compound; space group; case; experimental value; method; remark; result
hexagonal Al₄MgSr(10-10) slab; P6/mmm, hexagonal; film 4.0 angstroms in thickness; -; GGA-PBEsol; doubtful; density of states within about 0.2 eV of the Fermi level 0.495 states/eV per atom
orthorhombic Sn₂AgSe₃; Immm, orthorhombic; -; -; r²SCAN; -; "lattice constant a 4.134 Å; lattice constant b 5.756 Å; lattice constant c 12.32 Å; density 6.593 g/cm³; mean distance to the nearest neighbour 2.878 Å; shortest distance between two atoms 2.878 Å"
InGaAs2; R3; neutral As vacancy (site 1 of 4), 32-atom cell; -; HSE; doubtful; "net spin moment of the cell 0.250 μB; largest spin moment on one atom 0.020 μB"
KZnAs; P-6m2; S substituting for As, 1 in 12; -; HSE; -; "theoretical widest gap near the Fermi level 1.060 eV; theoretical gap between filled and empty levels 0.000 eV"
Ba4PBiO; I4mm; (100) surface, 5.1 Å film; -; r²SCAN; -; ionization energy 2.0 eV
rhombohedral Pb₂HgSr₄(10-11) slab; R-3m, rhombohedral; film 9.6 angstroms in thickness; -; vdW-DF2; -; work function 3.3 eV
Ni6Zn2N; P4/mmm; In substituting for Zn, 1 in 8; -; LDA; doubtful: it includes the strain energy of another functional's geometry; substitution energy 0.3 eV
Cs2AgAuTe2; P-6m2; (11-20) surface, 7.1 Å film; -; PET-MAD-S 1.6 (machine-learned potential); -; surface energy 0.2 J/m2
orthorhombic HfFe₂PbO₆; Amm2, orthorhombic; neutral native O interstitial, 30 atoms per supercell; -; GGA-PBEsol; not the ground state; largest shift of a host atom 1.233 Å
perovskite thulium manganite; -; -; ordered moment = 3.75 μB (for Mn, at 2 K, by neutron diffraction, on a powder); r²SCAN; -; "density of states within about 0.4 eV of the Fermi level 0.521 states/eV per atom; spin polarisation near the Fermi level -54.95 %; largest spin moment on one atom 3.554 μB"
orthorhombic ZnHgSSe(110) slab; P222₁, orthorhombic; film 4.1 angstroms in thickness; -; PET-MAD-S 1.6 (machine-learned potential); -; surface energy 0.3 J/m2
orthorhombic GaAgMg₂S₄; Fmm2, orthorhombic; -; -; r²SCAN; -; median energy of the optical transitions 7.049 eV
tetragonal Al₅Co₂Ta; I4/mmm, tetragonal; -; -; EAM (force field); "doubtful: it relaxed to a cell whose proportions differ from the given one's by over 8%; without LO-TO splitting"; top optical phonon 303 cm-1
tetragonal MnTl₂Cl₂Br₄(101) slab; I4/mmm, tetragonal; film 5.7 angstroms in thickness; -; GGA-PBEsol; -; ionization energy 6.5 eV
orthorhombic SnCd₃S₂Te₂; Pmm2, orthorhombic; -; -; HSE; -; density of states within about 0.4 eV of the Fermi level 0.105 states/eV per atom
SnTiS₃Se; -; two-dimensional crystal; -; HISS; doubtful; ionization energy 7.0 eV
AgAlO2; Pna21; Co substituting for Al, 1 in 8; -; mTASK; -; "net spin moment of the cell 3.99 μB; largest spin moment on one atom 3.080 μB"
SrZn3; Pmmn; (100) surface, 10.7 Å film; -; r²SCAN; -; theoretical band gap 0.0 eV
tetragonal Cu₄Ag₅(101) slab; I4/mmm, tetragonal; film 11.3 angstroms in thickness; -; HSE; doubtful: it includes the strain energy of another functional's geometry; surface energy 1.0 J/m2
hexagonal PtCaAs; P-6m2, hexagonal; -; -; LDA; -; "density of states within about 0.2 eV of the Fermi level 0.458 states/eV per atom; mean Fermi velocity 6.023 10⁵ m/s"
Rh2Zn4GeSi; P-6m2; Pt substituting for Rh (next to 3 Ge and 8 Zn), 1 in 8; -; BLYP; -; density of states within about 0.4 eV of the Fermi level 0.188 states/eV per atom
orthorhombic InPt₄Y₂Ge₃; C222, orthorhombic; Si replacing Ge (8-fold site), 1 of 9 replaced; -; GGA-PBEsol; -; density of states within about 0.4 eV of the Fermi level 0.535 states/eV per atom
tetragonal Zn₂AuMn; I-4m2, tetragonal; -; -; PET-OMat-S (machine-learned potential); -; "shear modulus (Hill average) 29.34 GPa; Young's modulus (Hill average) 80.44 GPa; elastic constant C11 140.7 GPa; elastic constant C12 72.70 GPa; elastic constant C13 97.71 GPa; elastic constant C33 116.3 GPa"
thoreaulite (SnTa₂O₆); -; Bi replacing Sn, 1 of 4 replaced; -; r²SCAN; -; "lattice constant a 17.21 Å; lattice constant b 4.869 Å; lattice constant c 5.573 Å; mean distance from the doped site to its 4 nearest neighbours 2.236 Å; change in volume per atom -0.040 %"
tetragonal Ni₅Pt₂Fe₃; P4/mmm, tetragonal; Co replacing Ni (site 2 of 3), Co doping level: 10%; -; SOGGA; -; "density of states within about 0.4 eV of the Fermi level 1.153 states/eV per atom; spin polarisation near the Fermi level -42.12 %; net spin moment of the cell 24.41 μB; largest spin moment on one atom 2.714 μB"
Na2LaBiTe4; P2/m; neutral Na vacancy (site 2 of 2), 32-atom cell, from the pure elements; -; HSE; doubtful: it includes the strain energy of another functional's geometry; defect formation energy 3.2 eV
monoclinic V₂OF₄; C2/c, monoclinic; -; -; r²SCAN; -; volume 12 Å³/atom
triclinic Os₃Ag₃K₃I₂Cl₁₆; P1, triclinic; well-separated dopants; -; HSEsol; doubtful: it includes the strain energy of another functional's geometry; interaction energy of the pair (negative for attraction) 0.003 eV
Zr₄Mg₃; -; slab cut parallel to the (101) plane, slab thickness ca. 9 Å, Miller indices {771} in the underlying cubic lattice, Li substitution at the outermost Mg positions; -; GGA-PBEsol; -; density of states within about 0.2 eV of the Fermi level 1.087 states/eV per atom
FeCo2; P4/mmm; -; -; PBEsol+DMFT; -; "largest lasting moment of a d shell in the paramagnet 2.359 μB; largest instantaneous moment of a d shell 2.650 μB"
trigonal MoNbCr₂N₄(11-20) slab; P3m1, trigonal; film 7.0 angstroms in thickness; -; r²SCAN; -; work function 4.0 eV
rhombohedral sodium hexafluorogallate; R-3, rhombohedral; Pb replacing Ga, 1 of 4 replaced; -; PET-OMat-S (machine-learned potential); -; substitution energy 3.3 eV